crystal, symmetry, system, experiment, method, remark, result
La-Pd-Al compound LaPd2Al, R-3m, -, -, PET-OMat-S (machine-learned potential), -, Hill shear modulus 27.14 GPa; aggregate Young's modulus Y (VRH) 73.25 GPa; second-order elastic constant C11 135.1 GPa; second-order elastic constant C12 65.47 GPa; second-order elastic constant C13 61.89 GPa; second-order elastic constant C33 95.28 GPa
tantalum silicide TaSi2, P4/nmm, -, "TaSi2 (P6222): density 9.1 g/cm³ (ceramic, 298 K)", DFT-r2SCAN, -, crystal density 8.549 g/cc; mean nearest-neighbour distance 2.567 Å; unit-cell parameter a 3.375 Å; unit cell dimension c 8.085 Å; average Si-site bond length (first coordination sphere) 2.628 Å
copper gallium selenide CuGaSe2, P-4m2, -, CuGaSe2 (I-42d): formation enthalpy -316.6 kJ/mol, DFT (LDA), -, formation energy from the elements -0.5 eV/atom
Ni-Pt-Pd-Bi compound NiPtPd8Bi2, C2/m, at 1.5 GPa, -, DFT-HSE06, -, calculated electronic band gap 0.0 eV
zinc tin fluoride ZnSnF6, Fm-3m, -, -, LAK, doubtful, hole effective mass mh* harmonically averaged over directions 1.292 m_e
lanthanum iron germanide LaFeGe3, I4mm, -, -, optB88-vdW, -, density of states within about 0.2 eV of the Fermi energy 0.537 states/eV per atom
ordered MoS0.25Te1.75, P3m1, -2% uniaxial strain along [0001], -, r2SCAN+rVV10, without LO-TO splitting, ω_max(Γ) 375 1/cm
Co-Sn compound Co2Sn3, P-3m1, on the lattice of Co2In3, -, DFT-HSE06, without LO-TO splitting, ω_max(Γ) 135 1/cm
tantalum niobium tungsten carbide Ta3NbW2C3, P3m1, -, -, PET-OMat-S (machine-learned potential), -, minimum optical phonon frequency ω_min at the Γ point (imaginary modes negative) 48.50 1/cm
Cu2GaBTe4, I-4, -0.5% uniaxial strain along [100], -, DFT-r2SCAN, doubtful, "relative permittivity εr (electronic contribution, averaged over directions) 11.34; orientationally averaged refractive index in the long-wavelength limit 3.367"
CaF2-type NiSi2, -, "+3% uniaxial strain along [110], other dimensions held", -, GFN1-xTB (tight binding), without LO-TO splitting, ω_max(Γ) 181 1/cm
barium aluminum molybdenum oxide Ba3Al2MoO9, P-3m1, at 2 GPa, -, B3LYP+SOC, -, calculated electronic band gap 3.5 eV
barium palladium aluminum silicide BaPdAlSi2, I-4m2, -, -, SevenNet-0 (machine-learned potential), -, volume per atom 21 A^3/atom
MoSiGe, P3212, -, -, PBEsol+DMFT, -, largest lasting magnetic moment of any d shell in the paramagnetic regime 0.000 μB; max. d-shell μ_inst 1.699 μB
tantalum zinc carbide Ta2ZnC, R-3m, -, -, TM, -, density of states within about 0.2 eV of the Fermi energy 0.285 states/eV per atom; mean Fermi speed 3.712 10⁵ m/s
Al3BAs3Sb, P3m1, on the lattice of Al3BP3Sb, -, DFT-HSE06, -, minimum optical phonon frequency ω_min at the Γ point (imaginary modes negative) 29.26 1/cm
magnesium cadmium zinc selenide MgCd2ZnSe4, R3m, -, -, DFT-HSE06, -, calculated direct band gap 1.835 eV
niobium titanium nitride NbTiN, P31m, -, -, MACE-MPA-0 (machine-learned potential), -, volume per atom 13 A^3/atom
In4Al2NSb2As3, Pm, -, -, PET-OMat-S (machine-learned potential), -, formation energy from the elements -0.1 eV/atom
Rh-Pd-Zn compound Rh2PdZn3, P4/mmm, at 8 GPa, -, BEEF-vdW, -, volume per atom 14 A^3/atom
Sn2GeSi7, Imm2, -, -, MS2, doubtful: it includes the strain energy of another functional's geometry, formation energy from the elements 0.1 eV/atom
Y-Ni-Hg-Sn compound YNiHgSn2, I-4m2, -, -, DFT (LDA), without LO-TO splitting, ω_max(Γ) 214 1/cm
La2SeSCl2, Pmn21, -, -, DFT-r2SCAN, -, total (electronic + ionic) dielectric constant 20
barium magnesium hydride Ba2MgH6, P-3m1, -, -, SevenNet-0 (machine-learned potential), -, volume per atom 14 A^3/atom
calcium copper platinum silicide CaCuPtSi2, I-4m2, -, -, r2SCAN+SOC, -, density of states within about 0.2 eV of the Fermi energy 0.422 states/eV per atom
CaNiGeSi2, I4mm, -, -, PET-OMat-S (machine-learned potential), -, minimum optical phonon frequency ω_min at the Γ point (imaginary modes negative) 115.4 1/cm
Sr-Ag-Zn compound SrAg5Zn, I-4m2, -, -, SevenNet-l3i5 (machine-learned potential), -, formation energy from the elements -0.2 eV/atom
titanium sulfide Ti2S, P63/mmc, -, Ti2S (Pnnm): volume 14.72 Å³/atom (diffraction), BEEF-vdW, -, volume per atom 16 A^3/atom
lithium lead bromide LiPbBr3, P21/m, -, -, SevenNet-0 (machine-learned potential), -, volume per atom 36 A^3/atom
ScInCO, R-3m, -, -, DFT-r2SCAN, -, formation energy from the elements -1.3 eV/atom
W-Nb-Mo compound W4Nb3Mo, Cm, -, -, DFT-HSE06, -, density of states within about 0.4 eV of the Fermi energy 0.455 states/eV per atom; ΔE_mix vs. P21/m WMo and P21/m WNb -38.86 meV per atom
HfCoGe2Si2, R3m, -, -, SevenNet-l3i5 (machine-learned potential), -, Hill shear modulus 38.42 GPa; aggregate Young's modulus Y (VRH) 105.0 GPa; second-order elastic constant C11 158.9 GPa; second-order elastic constant C12 111.5 GPa; second-order elastic constant C13 105.3 GPa; second-order elastic constant C33 225.9 GPa